crystal, space group, system, experiment, method, remark, formation energy per atom [eV atom⁻¹]
Sc5GaN6, P-3m1, -, -, WC, doubtful: it includes the strain energy of another functional's geometry, -1.77
calcium sulphate (CaSO4), "Pmn21, No. 31", -, CaSO4 (Cmcm): formation enthalpy -1434 kJ/mol (high-temperature oxide melt solution calorimetry), PBEsol, -, -2.28
ordered Ga0.5Al0.5As0.5Sb0.5, "R3m, No. 160", -, -, rSCAN, doubtful: it includes the strain energy of another functional's geometry, -0.39
Li2PbSb2O7, I4/mmm, -, -, PBEsol, -, -1.61
In3Sb, "Pmm2, No. 25", -, -, PBEsol, -, 0.03
In3PAsBi, "Imm2, No. 44", -, -, MACE-MPA-0 (machine-learned potential), -, -0.12
ordered ZrPtTe1.5Se2.5, -, two-dimensional crystal, -, PBEsol, doubtful: it includes the strain energy of another functional's geometry, -0.65
copper sulphate (CuSO4), "F-43m, No. 216", -, CuSO4 (Pnma): formation enthalpy -769.86 kJ/mol (298 K), SevenNet-l3i5 (machine-learned potential), -, -0.95
ZrTa7Si8, Amm2, -, -, PET-OMat-S (machine-learned potential), -, -0.30
GeSi2Sb4, P21/m, -, -, PBEsol, -, 0.35
Co3Cd3Mg2O8, "Pm, No. 6", -, -, LDA, not the ground state; doubtful: it includes the strain energy of another functional's geometry, -1.42
ordered MgSn0.5Si0.5N2, "I-4, No. 82", -, -, LDA, -, -1.05
ordered Sb2Se0.5Te2.5, "Cm, No. 8", -, -, LDA, doubtful: it includes the strain energy of another functional's geometry, -0.07
WGeSi, I4mm, -, -, PBEsol, -, -0.21
w-boron monoarsenide, -, -, -, PET-OMat-S (machine-learned potential), -, 0.00
ordered W0.25Mo0.75S1.75Se0.25, "P3m1, No. 156", -, -, LDA, doubtful: it includes the strain energy of another functional's geometry, -1.03